DFT results

PET-OMat-S (machine-learned potential) gives aluminum niobium carbide (AlNbC$_2$) (space group #186) a shear modulus (Hill average) of 60.30 GPa, a Young's modulus (Hill average) of 159.8 GPa, an elastic constant C11 of 270.5 GPa, an elastic constant C12 of 138.6 GPa, an elastic constant C13 of 113.5 GPa and an elastic constant C33 of 161.5 GPa.
DFT-PBEsol predicts that intermetallic Rh$_6$AgNi (space group #187) has a density of states within about 0.2 eV of the Fermi level of 1.637 states/eV per atom, a spin polarisation near the Fermi level of -27.06 % and a largest spin moment on one atom of 0.910 μB.
PET-MAD-S 1.6 (machine-learned potential) predicts that ordered Ga$_{0.2}$Al$_{0.8}$P (space group #119) (+1% biaxial strain in the (001) plane) has a volume of 20.7 Å³/atom.
DFT-PBEsol gives CrCS (space group #31) (-1% uniaxial strain along [001]) a longest distance from S to its first shell of neighbours of 1.712 Å and a mean transverse strain of 0.390 %.
DFT-PBEsol gives MgCoNi2C (space group P4/mmm) a lowest optical phonon at the zone centre (negative if imaginary) of 135.0 cm⁻¹.
vdW-DF-cx+U gives yttrium gadolinium vanadium oxide (YGdV$_2$O$_6$) (space group #123) (on the lattice of LaGdV2O6) (remark: doubtful) a spin polarisation near the Fermi level of 52.52 %.
When unstrained Si3N4 (amorphous) is measured, the band gap is 5.0 eV (298 K). PBE0@PBE predicts that β-Si$_3$N$_4$ (+1% uniaxial strain along [0001]) has a calculated band gap of 6.20 eV.
PBE+D3(BJ) gives ordered Cs$_{0.5}$Na$_{0.5}$F (space group #166) (remark: doubtful) a hole mass (harmonic mean over directions) of 2.132 m_e.
PET-MAD-S 1.6 (machine-learned potential) gives hafnium tantalum carbide (HfTaC$_2$) (space group #10) (P2/m order) a bulk modulus of 237 GPa.
PET-MAD-S 1.6 (machine-learned potential) gives ordered GeSe$_{0.25}$Te$_{0.75}$ (space group #12) (at 8 GPa) a volume of 22.7 Å³/atom.
AM05 gives titanium niobium nitride (TiNbN$_2$) (space group #123) (+0.8% uniaxial strain along [001]) (remark: doubtful: the k-mesh, or the interpolation on it, may be too coarse) a density of states within about 0.2 eV of the Fermi level of 0.466 states/eV per atom and a mean Fermi velocity of 7.628 10⁵ m/s.
MACE-MPA-0 (machine-learned potential) gives CuAu-I ordered InGaAs2 (space group P-4m2) a volume of 26.8 Å³/atom.
rigid-ion Morse (force field) gives Zn$_2$SnSiO$_6$ (space group #146) a shear modulus (Hill average) of 95.82 GPa, a Young's modulus (Hill average) of 250.7 GPa, an elastic constant C11 of 372.3 GPa, an elastic constant C12 of 146.9 GPa, an elastic constant C13 of 135.3 GPa and an elastic constant C33 of 378.8 GPa.
PBE+D3(BJ) predicts that Sn2SSe3 (space group P3m1) has a formation energy of -0.40 eV/atom.
MACE-MPA-0+D3(BJ) (machine-learned potential) gives CdBe4STe4 (space group Imm2) a lowest optical phonon at the zone centre (negative if imaginary) of 55.54 cm⁻¹.
PW91 gives a nanosheet of ordered In$_{0.5}$Ga$_{0.5}$S (on the lattice of InGaSe2) an electron affinity of 5.10 eV.
DFT-PBEsol gives ZrTaTi2Si4 (space group Cmmm) (+0.5% uniaxial strain along [100]) a density of states within about 0.2 eV of the Fermi level of 0.576 states/eV per atom, an energy relative to the unstrained cell of 0.129 meV/atom and a uniaxial stress, positive in tension of 0.766 GPa.
DFT-PBEsol gives WMoGeSi$_3$ (space group #38) (-0.5% biaxial strain in the (100) plane) a volume of 13.6 Å³/atom.
DFT-PBEsol predicts that layered perovskite Li$_2$La$_2$Ti$_3$O$_{10}$ (at 16 GPa) has a volume of 10.0 Å³/atom.
PET-MAD-S 1.6 (machine-learned potential) predicts that ordered MgBr$_{1.5}$I$_{0.5}$ (space group #187) (remark: without LO-TO splitting) has a highest zone-center phonon of 289 cm-1.
DFT-PBE gives tetragonal BaC$_2$ a calculated band gap of 1.61 eV.
DFT-PBE gives HgZnGa4S8 (space group C2) (at 3 GPa) a calculated smallest direct gap of 1.785 eV.
PBE+U gives Mn3CuF8 (space group P2/m) a largest spin moment on one atom of 4.662 μB.
Measurements on Ti (P63/mmc) find a volume of 17.66 Å³/atom (diffraction). DFT-r2SCAN predicts that Ti (space group Fm-3m) has a volume of 17.4 Å³/atom.